{"compound": "Ti3TaCo4Al4", "space_group": "Pmm2, orthorhombic", "system": "under biaxial strain of +1% in the (001) plane", "method": "PET-OMat-S (machine-learned potential)", "cell volume per atom [A^3/atom]": 14.0}
{"compound": "AlVCl4I2", "space_group": "C2/m", "system": "on the lattice of VCrCl4I2", "method": "rVV10", "remark": "doubtful: the gap is so narrow that the bands may be crossed or inverted", "calculated band gap [eV]": 0.03}
{"compound": "Mg2CoZn3", "space_group": "R-3m, rhombohedral", "system": "shear strain of +1.2% between the [11-20] and [1-100] directions", "method": "HISS", "remark": "doubtful: the cells may be in different spin or electronic states, so their differences needn't come from the stated change", "DOS within ~0.2 eV of E_F [states/eV per atom]": 0.409, "energy difference ΔE with respect to the unstrained lattice [meV atom⁻¹]": 0.011, "shear stress [GPa]": 0.490}
{"compound": "MgTe", "space_group": "R3m, rhombohedral", "expt.": "MgTe (P63mc): volume = 33.00 Å³/atom (diffraction)", "method": "PBEsol", "cell volume per atom [A^3/atom]": 33.4}
{"compound": "Se", "space_group": "C2/c", "system": "at 2 GPa", "method": "PBEsol+D3", "remark": "doubtful: the gap is so narrow that the bands may be inverted", "electron effective mass [m_e]": 0.15}
{"compound": "Mo4AlGeC2", "space_group": "P-6m2", "method": "LDA", "DOS within ~0.2 eV of E_F [states/eV per atom]": 0.572}
{"compound": "C4H6N6O3", "space_group": "C2/c, monoclinic", "system": "(001) plane strained biaxially by +2.4%, remaining dimensions unchanged", "method": "HSE06+D3", "calculated minimum direct band gap [eV]": 3.591}
{"compound": "Mg3P2O8", "space_group": "Cmce, orthorhombic", "system": "under biaxial strain of +2% in the (001) plane", "method": "HSE06", "calculated band gap [eV]": 6.91}